Computed values

## tetragonal ordered Ge<sub>0.3</sub>Si<sub>0.7</sub> [I-4m2, No. 119]
DFT (PBEsol) results
remark: without LO-TO splitting
highest-frequency Γ mode without LO–TO splitting: 493 cm⁻¹
experimental value: Ge0.3Si0.7 (alloy, Fd-3m): highest zone-centre phonon = 499 cm⁻¹ (film, Raman)